Simulation summary

formula & symmetry & functional & remark & result & expt. \\
\hline
Cs$_3$Zr$_2$F$_{11}$ & No. 139 & r2SCAN & - & E$_{form}$ -3.72 eV/atom & - \\
monoclinic Sr$_2$CaWO$_6$ & - & r2SCAN & - & D$_{calc}$ 5.93 g/cm3; formation energy with respect to competing phases -40 meV atom⁻¹; E$_{coh}$ per atom 6.13 eV/atom & - \\
RbK₂As₇ & #2 & r2SCAN+rVV10 & - & E$_{form}$ -0.43 eV/atom & - \\
Li$_2$ICl & No. 115 & r2SCAN+rVV10 & - & volume per atom 25.5 A^3/atom & - \\
ThMnCoSn2 & I4/mmm & r2SCAN & the magnetic order is undecided & net spin moment 0.00 μB per atom & - \\
charge-ordered BaYCo$_2$O$_5$ & - & r2SCAN & - & volume per atom 12.5 A^3/atom & volume 12.52 Å³/atom (diffraction) \\
La$_3$Ce$_4$Th$_4$ & No. 139 & r2SCAN & - & D$_{calc}$ 9.06 g/cm3; formation energy with respect to competing phases 50 meV atom⁻¹; E$_{coh}$ per atom 4.63 eV/atom; DOS(E$_F$) 1.77 per eV per atom & - \\
MgFeO2(OH) & P3m1 & r2SCAN+rVV10 & - & net spin moment 0.00 μB per atom & - \\